Calculated properties

chalcopyrite LiGaSe2 | LDA | volume: 22.4 Å³ per atom; vs expt.: LiGaSe2 (Pna21): volume 22.98 Å³/atom (diffraction)
Zr2TaSbN4 in P-6m2 | r2SCAN | lowest optical phonon at the zone centre (negative if imaginary): -78.22 cm⁻¹
MoP in P-6m2, at 6 GPa | PBEsol | volume: 13.8 Å³ per atom; vs expt.: MoP (P-6m2) at ambient pressure: volume 14.35 Å³/atom (diffraction)
niningerite (MgS), +3% uniaxial strain along [110] | GW (G0W0@PBEsol) | calculated band gap: 3.82 eV
HfNbN2 in P-6m2 | r2SCAN | phonon-limited resistivity at 300 K: 34.8 μΩ cm
TaNbSi in P3m1 | PBEsol | lowest optical phonon at the zone centre (negative if imaginary): 137.4 cm⁻¹ | resistivity from phonons at 300 K (in the basal plane): 20.71 μΩ cm | resistivity from phonons at 300 K (along c): 30.98 μΩ cm | electron-phonon coupling constant λ: 0.593 | electrons' mean free path at 300 K: 5.948 nm
tetragonal TiH2, at 5 GPa | r2SCAN | phonon-limited resistivity at 300 K: 19.3 μΩ cm; vs expt.: TiH2 (Fm-3m) at ambient pressure: resistivity 71 μΩ cm (polycrystal, 298 K, AC impedance at 10 Hz)
CaF2 in Fm-3m, +1.5% uniaxial strain along [001], other dimensions held | r2SCAN | calculated smallest direct gap: 8.188 eV; vs expt.: unstrained CaF2 (Fm-3m): smallest direct gap 12.1 eV (far-UV reflectance)
BeZnSe2 in P-4m2 | r2SCAN | volume: 19.9 Å³ per atom
HfN in P63/mmc | PBEsol | lowest optical phonon at the zone centre (negative if imaginary): 129.3 cm⁻¹ | resistivity from phonons at 300 K (in the basal plane): 25.15 μΩ cm | resistivity from phonons at 300 K (along c): 7.072 μΩ cm | electron-phonon coupling constant λ: 0.356 | electrons' mean free path at 300 K: 10.10 nm; vs expt.: HfN (Fm-3m): resistivity 32 μΩ cm (300 K); HfN (rock-salt, Fm-3m): resistivity 33 μΩ cm (bulk, approximate)
NbRu2Ir in P4/mmm | PBEsol | resistivity times mean free path, ρλ (mean over directions): 5.623 10⁻¹⁶ Ω m² | resistivity times mean free path, ρλ (in the basal plane): 5.738 10⁻¹⁶ Ω m² | resistivity times mean free path, ρλ (along c): 5.406 10⁻¹⁶ Ω m² | Poisson's ratio (Hill average): 0.274 | longitudinal speed of sound in a polycrystal: 6.173 km/s | transverse speed of sound in a polycrystal: 3.444 km/s
antifluorite Na2S | HSE06@PBE | calculated band gap: 3.50 eV
RhAl3 in Pm-3m | r2SCAN | Drude plasma energy (mean over directions): 5.476 eV | resistivity times mean free path, ρλ (mean over directions): 13.37 10⁻¹⁶ Ω m² | Poisson's ratio (Hill average): 0.324 | longitudinal speed of sound in a polycrystal: 6.604 km/s | transverse speed of sound in a polycrystal: 3.373 km/s | elastic Debye temperature: 464.5 K
B2 RuAl in Pm-3m | RPBE | elastic constant C44: 123.7 GPa | Poisson's ratio (Hill average): 0.270 | longitudinal speed of sound in a polycrystal: 6.573 km/s | transverse speed of sound in a polycrystal: 3.690 km/s | elastic Debye temperature: 509.8 K; vs expt.: Poisson's ratio 0.28 (polycrystal, experimental column of Table 8)
GaAs, +3% uniaxial strain along [001], other dimensions held | GFN1-xTB (tight binding) | energy relative to the unstrained cell: 5.508 meV/atom | uniaxial stress, positive in tension: 2.412 GPa
Ta2VN3 in P-6m2 | PET-OMat-S (machine-learned potential) | elastic constant C44: 178.2 GPa | Poisson's ratio (Hill average): 0.229 | longitudinal speed of sound in a polycrystal: 7.053 km/s | transverse speed of sound in a polycrystal: 4.182 km/s | elastic Debye temperature: 635.1 K